silver cadmium gallium sulfide AgCd₂GaS₄ (space group I4̄2m) by r2SCAN+rVV10 → theoretical smallest direct gap 1.44 eV [measured: AgCd2GaS4 (Pmn21): band gap 2.28 eV (single crystal, 297 K, optical absorption edge)]
AlFe₂B₂ MAB phase(111) surface, sites: 1 by RPA, on RPBE's structures → adsorption energy ΔE_ads of H at the random-phase approximation (RPA) level -0.38 eV
Sm2SiO5 (space group P21/c) by HSE06 (remark: 4f levels left out) → theoretical smallest direct gap 6.61 eV
gallium titanium oxide Ga₂Ti₇O₆ (space group C2/m), (401̄)-oriented surface by r2SCAN (remark: on (40−1), C next to Ti, H to Ga and Ti) → energy of dissociatively adsorbed CH₄ with adjacent fragments, using the r²SCAN functional 0.04 eV
Ba2Zn5Ge3 (space group Ibam) by r2SCAN+rVV10 → ρ 6.43 g/cm^3, energy relative to the most stable decomposition products 16 meV atom⁻¹, cohesion energy 2.93 eV atom⁻¹, electronic density of states at the Fermi level N(E_F) 0.30 per eV per atom
barium cobalt vanadium oxide Ba₁₆Co₁₅VO₄₈ (space group P1̄) by r2SCAN+U → ρ 6.07 g/cm^3, energy relative to the most stable decomposition products 19 meV atom⁻¹
dipotassium disulfide (K₂S₂) (space group P6̄2m) by HSE06 → theoretical E_gap 2.57 eV
manganese molybdenum oxide Mn₂Mo₃O₈ (space group P6₃mc) by HSE06 → theoretical smallest direct gap 2.46 eV, theoretical band gap including spin-orbit coupling 2.41 eV
EuPd3B (space group Pm-3m) by r2SCAN+rVV10 → largest atom-resolved magnetic moment 6.70 μ_B, spontaneous magnetization 0.00 T, magnitude of the spin polarization at the Fermi level 0.00 %, lowest energy among non-FM spin configurations, referenced to FM -13 meV per magnetic atom
magnesium iron palladium oxide MgFe₂PdO₆ (space group R3) by r2SCAN → G 85 GPa, Young modulus 222 GPa
ZnRb₂GeTe₄ (space group C2/c) by the study of doping limits (r2SCAN, against HSE06's band edges) → n-type Fermi-level limit below E_C 0.29 eV
Sb₂TeI (space group R3̄m) by r2SCAN+rVV10 → ρ 5.76 g/cm^3, energy relative to the most stable decomposition products 25 meV atom⁻¹, cohesion energy 2.56 eV atom⁻¹
KLiS (space group P4/nmm) by r2SCAN+rVV10 → net magnetization 0.00 μ_B/atom
gold cadmium antimonide AuCd₇Sb₁₆ (space group I222), (010)-oriented surface by r2SCAN+rVV10 → surface energy per unit area 0.41 J/m2
magnesium titanium nitride MgTiN₂ (space group R3̄m) by r2SCAN+rVV10 → ΔE_f -1.63 eV atom⁻¹
intermetallic ZrMnFe (space group Cmcm) by r2SCAN → ΔE_f -0.11 eV atom⁻¹
Cu2HgIn2S5 (space group Cm) by HSE06 → theoretical smallest direct gap 0.78 eV
scandium magnesium germanide Sc₂MgGe₂ (space group P4/mbm), (100)-oriented surface by r2SCAN → surface energy per unit area 1.30 J/m2
intermetallic Pt₇Au(211) surface (space group Fm3̄m) by r2SCAN → surface energy per unit area 1.77 J/m2
indium aluminum nitride InAlN₂ (space group Pna2₁) by evGW0 from r2SCAN → minimum vertical QP gap in eigenvalue-only self-consistent GW with fixed W (evGW0) 3.21 eV [measured: Al0.5In0.5N (alloy, wurtzite, P63mc): optical gap 2.56 eV (film, sputtered on sapphire, degenerate n-type 10^20-10^21 cm-3, Burstein-Moss shifted)]
Cd₂Mg₂Te₃Se (space group P4̄m2) by an optimally tuned hybrid with spin-orbit coupling → theoretical E_gap 2.49 eV
barium copper scandium sulfide BaCuScS₃ (space group Cmcm) by r2SCAN+rVV10 → V/N 21.1 Å³ per atom
Au₃₂TeS₁₅(111) surface (space group P4̄3m) by r2SCAN → surface energy per unit area 0.55 J/m2
intermetallic HfGa(100) surface (space group Pbcm) by RPBE (remark: on (100), C next to Hf, O to Ga and Hf) → RPBE dissociative adsorption energy of CO₂ (adjacent fragments) -1.54 eV